Computed values

Zn4InGaO7 (P63/mmc), -2.4% biaxial strain in the (11-20) plane by PBE0 -> computed band gap E<sub>g</sub> 3.53 eV; vs experimental value: Zn4InGaO7 (amorphous): optical gap 2.85 eV (298 K, nominal target composition, film Zn content differs, Tauc plot)
Sr<sub>3</sub>GeO<sub>5</sub> (P-43m) by r²SCAN+rVV10 -> computed band gap E<sub>g</sub> 2.78 eV
Ga<sub>3</sub>AgBa (I-4m2), in the BaMgGa<sub>3</sub> lattice by r2SCAN meta-GGA -> computed band gap E<sub>g</sub> 0.00 eV
potassium tetrafluorogallate (P4/mmm) by DD-RSH-CAM -> computed band gap E<sub>g</sub> 12.04 eV
AgLi<sub>3</sub>Cl<sub>4</sub> (R3m) by HSE06 hybrid DFT -> computed band gap E<sub>g</sub> 4.18 eV
yttrium niobate (P2<sub>1</sub>/c) by MVS -> computed band gap E<sub>g</sub> 2.71 eV; vs experimental value: YNbO4 (monoclinic fergusonite, C2/c): band gap 4.55 eV (powder, UV-vis diffuse reflectance)
Ag<sub>2</sub>ScYGe<sub>2</sub> (P3m1) by HSE12s+SOC -> computed band gap E<sub>g</sub> 0.00 eV
zinc-blende BP (F-43m), -2% uniaxial strain along [110] by r²SCAN+D3(BJ)-ATM -> computed band gap E<sub>g</sub> 1.16 eV; vs experimental value: unstrained BP (F-43m): band gap 2.02 eV
In<sub>2</sub>RhAu (P4/mmm), in the IrRhIn<sub>2</sub> lattice by HSE06 hybrid DFT -> computed band gap E<sub>g</sub> 0.00 eV
AlScCu<sub>2</sub>O<sub>4</sub> (R-3m), (1+1) SL by DFT-LDA -> computed band gap E<sub>g</sub> 1.88 eV
Fe<sub>2</sub>Sb<sub>2</sub>O<sub>7</sub> (C2/m) by rev-vdW-DF2 (remark: not the ground state) -> computed band gap E<sub>g</sub> 0.00 eV
ScTlF<sub>6</sub> (R-3) by HSE06 hybrid DFT -> computed band gap E<sub>g</sub> 6.10 eV
Si<sub>3</sub>C (Imm2), (001) plane strained biaxially by -1.5% by TPSS -> computed band gap E<sub>g</sub> 0.00 eV
Te<sub>2</sub>O<sub>2</sub>SeS (Pm) by HSE06+D3(BJ) -> computed band gap E<sub>g</sub> 2.04 eV
InGa3Te3S (P3m1), at 1 GPa by DD-PBE0 -> computed band gap E<sub>g</sub> 1.05 eV
Al4S4TeSe (Imm2) by HISS -> computed band gap E<sub>g</sub> 3.84 eV
Ir<sub>3</sub>Pd<sub>3</sub>GeSi<sub>2</sub> (P-6), in the Pd<sub>3</sub>Ni<sub>3</sub>GeSi<sub>2</sub> lattice by HSE06 hybrid DFT -> computed band gap E<sub>g</sub> 0.00 eV
ordered PbSe<sub>0.5</sub>Te<sub>0.5</sub> (P-3m1) by HSE06 hybrid DFT -> computed band gap E<sub>g</sub> 1.40 eV; vs experimental value: PbSe0.5Te0.5 (alloy, Fm-3m): band gap 0.3 eV (300 K, optical gap)
Sc2InAl (P4/mmm) by MS-B86bl -> computed band gap E<sub>g</sub> 0.00 eV
R-niobium pentoxide, -1% [001] uniaxial strain by HSE06 hybrid DFT -> computed band gap E<sub>g</sub> 3.75 eV; vs experimental value: unstrained Nb2O5 (phase not stated): band gap 3.48 eV
AgPS (Pnma), under an applied pressure of 1.5 GPa by HISS -> computed band gap E<sub>g</sub> 1.23 eV
In<sub>2</sub>S<sub>2</sub>Se (Immm) by HSE06 hybrid DFT -> computed band gap E<sub>g</sub> 1.06 eV
Pb<sub>3</sub>S<sub>2</sub>Se (C2/c) by GGA-PBEsol -> computed band gap E<sub>g</sub> 0.18 eV
magnesium selenide (P4<sub>2</sub>/mnm), (100) plane strained biaxially by +0.8% by evGW@r²SCAN -> computed band gap E<sub>g</sub> 4.86 eV; vs experimental value: unstrained MgSe (zinc blende, F-43m): band gap 4.05 eV (300 K)